Simulation summary

Compound	Space group	Case	Method	Remark	Average volume per atom [Å3/atom]	experimental value
AlGaP2	P-4m2	2 + 2 superlattice	GFN1-xTB (tight binding)	-	21.9	-
NiMn	P-6m2	-	PW91	doubtful	10.7	NiMn (P4/mmm): volume = 11.89 Å³/atom (diffraction)